formula	space group	system	method	remark	result	measured
Zr$_{3}$S$_{4}$SeTe	P3m1	-	DFT-PBEsol	-	density of states within about 0.2 eV of the Fermi level 0.205 states/eV per atom	-
Ge$_{2}$H$_{7}$N$_{3}$O$_{2}$	P$\bar{1}$	-	DFT (LDA)	-	mean electron mass 1.53 m_e	-
Ta$_{3}$Fe$_{5}$	R32	-	DFT-r2SCAN	-	reflectance at 589 nm 58.26 %; refractive index at 589 nm 3.939; extinction coefficient at 589 nm 3.655; refractive index at 193 nm 1.330; extinction coefficient at 193 nm 2.616	-
CsRbSb2O5	P1	-	DFT-PBEsol	-	density 4.902 g/cm³; mean distance to the nearest neighbour 2.159 Å; lattice constant a 5.560 Å; lattice constant b 6.257 Å; lattice constant c 6.488 Å; mean distance from the Sb site to its 5 nearest neighbours 2.131 Å	-
BaMgAg	P4/nmm	-	DFT-PBEsol	-	lowest optical phonon at the zone centre (negative if imaginary) 52.65 cm⁻¹	-
Ti$_{6}$Y$_{2}$N	P$\bar{3}$m1	-	PBEsol+DMFT	-	largest lasting moment of a d shell in the paramagnet 0.192 μB; largest instantaneous moment of a d shell 1.639 μB; mass enhancement of the quasiparticles 1.234	-
InAl5P6	C222	-0.75% biaxial strain in the (001) plane	PET-MAD-S 1.6+D3(BJ) (machine-learned potential)	-	energy relative to the unstrained cell 0.816 meV/atom; mean in-plane stress, positive in tension -0.871 GPa	-
CoN	F-43m	-2% biaxial strain in the (110) plane	BLYP	-	density of states within about 0.2 eV of the Fermi level 0.764 states/eV per atom; mean Fermi velocity 4.697 10⁵ m/s; energy relative to the unstrained cell 6.288 meV/atom; mean in-plane stress, positive in tension -5.113 GPa	-
C$_{2}$H$_{16}$B$_{9}$N	P2$_{1}$	-	r²SCAN+D3(BJ)	doubtful: the cell isn't fully relaxed	volume 8.4 Å³/atom	volume = 8.97 Å³/atom (293 K, diffraction)
delafossite CuGaO$_{2}$	-	-	PBEsol+D3	-	computed band gap 0.93 eV	band gap = 2.55 eV (powder, optical absorption)
LiBaCa$_{3}$B$_{3}$N$_{6}$	R$\bar{3}$m	-	DFT-PBEsol	-	hole mass (harmonic mean over directions) 0.797 m_e	-
Ba$_{4}$PbSeI$_{2}$	P2/m	-4.5% biaxial strain in (001), no Poisson relaxation	PBEsol+D3	-	computed band gap 0.00 eV	-
MnPbTeO$_{6}$	P312	-	PBEsol+DMFT	not the ground state	largest lasting moment of a d shell in the paramagnet 2.968 μB; largest instantaneous moment of a d shell 3.165 μB	-
FeMn	Pmma	-	DFT-PBEsol	-	density of states within about 0.2 eV of the Fermi level 1.189 states/eV per atom; mean Fermi velocity 2.966 10⁵ m/s	-
Cs$_{5}$AuO$_{2}$Te	P4/mmm	uniaxial [001] strain of +0.75%	SevenNet-l3i5 (machine-learned potential)	-	volume 40.6 Å³/atom	-
SrMgNiPdSi$_{2}$	P2$_{1}$/m	-	DFT-r2SCAN	-	computed band gap 0.00 eV	-
InVO4	I41/a	on the lattice of ScVO4	DFT-HSE06	-	computed band gap 3.29 eV	-
LuSiO	R$\bar{3}$m	-	DFT-HSE06	-	computed smallest direct gap 1.659 eV; hole mass (harmonic mean over directions) 0.618 m_e; shear modulus (Hill average) 73.09 GPa; Young's modulus (Hill average) 181.5 GPa; elastic constant C11 225.5 GPa; elastic constant C12 84.53 GPa	-
ordered CoSe$_{0.5}$S$_{0.5}$	P$\bar{3}$m1	-	MACE-MPA-0 (machine-learned potential)	-	volume 13.8 Å³/atom	-
MgLa$_{2}$CoO$_{6}$	R$\bar{3}$	-	SOGGA11	-	volume 11.4 Å³/atom	-
MnFe2Si	P4/mmm	spins parallel	DFT (LDA)	-	net moment 0.75 μB/atom	MnFe2Si (Fm-3m): saturation moment per atom = 0.575 μB (saturation magnetization)
ordered Sr$_{0.25}$Ca$_{0.75}$Cu	P3m1	uniaxial [1$\bar{1}$00] strain of -2%	DFT-HSE06	-	computed band gap 0.00 eV	-
W$_{2}$Ir$_{4}$CuNi	P4/nmm	+3% (001) biaxial strain	DFT-r2SCAN	-	density of states within about 0.4 eV of the Fermi level 0.594 states/eV per atom; mean in-plane stress, positive in tension 10.17 GPa	-
FeCo$_{2}$Pb	Fm$\bar{3}$m	cell parameters taken from FeCo$_{2}$Ga	SCAN	-	density of states within about 0.2 eV of the Fermi level 0.614 states/eV per atom; mean Fermi velocity 3.324 10⁵ m/s; spin polarisation near the Fermi level -56.48 %; largest spin moment on one atom 3.028 μB	-